Simulation summary

Formula & Space group & System & Theory & Result & measured \\
\hline
rhombohedral LiMgF3 & R3c, No. 161 & - & r2SCAN & G 49.8 GPa; E 125 GPa & - \\
In6SCl4 & P4/mnc & - & r2SCAN+rVV10 & heat of formation -0.81 eV/atom & - \\
B1 SrS & - & - & DD-RSH-CAM with spin-orbit coupling & computed bandgap difference (lowest direct − fundamental, DD-RSH-CAM) 0.53 eV & - \\
monoclinic MnV2O7 & P21/m, No. 11 & - & r2SCAN+U & heat of formation -2.08 eV/atom & - \\
Na3CoF6 & P21/c & - & HSE06 & Eg^HSE06 4.15 eV & - \\
orthorhombic Na2TiO3 & Imm2, No. 44 & - & r2SCAN+rVV10 & ρ 3.44 g/cc; ΔE vs. competing phases 32 meV per atom; E_coh per atom 5.29 eV/atom & Na2TiO3 (phase not stated): density 3.19 g/cm³ \\
monoclinic Mn2Ag15O3 & C2/m, No. 12 & - & r2SCAN & site magnetic moment (max.) 3.45 μB; saturation magnetisation μ_0M_s 0.00 T; magnitude of the spin polarization at the Fermi level 0.0 %; FM stabilisation energy against the most favourable competing order -101 meV per magnetic atom & - \\
cubic SbXeBr3 & I213, No. 199 & - & r2SCAN+rVV10 & ρ 4.12 g/cc; ΔE vs. competing phases 8 meV per atom; E_coh per atom 2.00 eV/atom & - \\
orthorhombic ScPdZn & Cmcm, No. 63 & - & r2SCAN & bulk modulus K 114 GPa & - \\
NaAlSe2 & I4/mcm & - & r2SCAN & ρ 3.73 g/cc; ΔE vs. competing phases 21 meV per atom; E_coh per atom 3.64 eV/atom & - \\
orthorhombic W2HI5 & Amm2, No. 38 & - & r2SCAN+U+rVV10 & site magnetic moment (max.) 1.10 μB; saturation magnetisation μ_0M_s 0.00 T; FM stabilisation energy against the most favourable competing order -446.5 meV per magnetic atom & - \\
O'3-NaNiO2 & - & - & r2SCAN+U & spin polarisation of the current along its most favourable direction 0.0 %; maximum altermagnetic spin splitting 0.00 eV; mean altermagnetic spin-splitting energy ⟨ΔE⟩ 0.000 eV & - \\
rhombohedral SiBr2 & R-3, No. 148 & - & r2SCAN+D4 & magnetic moment 0.00 Bohr magnetons per atom & - \\
monoclinic BaCu2ThTe4 & Cm, No. 8 & - & HSEsol & volume 31.5 Å^3/atom & - \\
trigonal LiMg2PS & P3m1, No. 156 & - & r2SCAN & volume 18.0 Å^3/atom & - \\
monoclinic Li2AgF6 & C2/m, No. 12 & - & HSE06 & site magnetic moment (max.) 0.41 μB; saturation magnetisation μ_0M_s 0.00 T; FM stabilisation energy against the most favourable competing order -3 meV per magnetic atom & - \\
monoclinic KNiO2 & C2/m, No. 12 & start: r²SCAN & DFT (r2SCAN) & r²SCAN bandgap before the G₀W₀ correction 0.78 eV & - \\
Ca3SiN & Pm-3m & - & r2SCAN & ρ 2.46 g/cc; ΔE vs. competing phases 78 meV per atom; E_coh per atom 3.89 eV/atom; DOS at EF 0.58 per eV per atom & - \\
Mg6Zr4As5Se5 & P-3m1 & - & LDA & heat of formation -1.17 eV/atom & - \\
tetragonal SrFeH8 & P4/nmm, No. 129 & - & r2SCAN & ρ 3.12 g/cc; ΔE vs. competing phases 48 meV per atom; E_coh per atom 2.73 eV/atom & - \\
rhombohedral Co2(OH)3Br & R-3m, No. 166 & - & PBEsol+DMFT at 600 K & magnetic-ion share of the DMFT DOS at the gap edge where that share is smaller (0 if gapless or if a wide band sets the gap) 85 %; mean long-time local moment on cobalt in dynamical mean-field theory 2.9 μB & - \\
CoZnAl2 & P42/mnm & - & PBE & ρ 4.85 g/cc; ΔE vs. competing phases 34 meV per atom; E_coh per atom 3.58 eV/atom; DOS at EF 0.22 per eV per atom & - \\
LaCo4Zn & P-6m2 & - & r2SCAN & heat of formation 0.01 eV/atom & - \\
tetragonal Ti3Cu4 & I4/mmm, No. 139 & - & r2SCAN & volume 13.7 Å^3/atom & volume 13.86 Å³/atom (diffraction) \\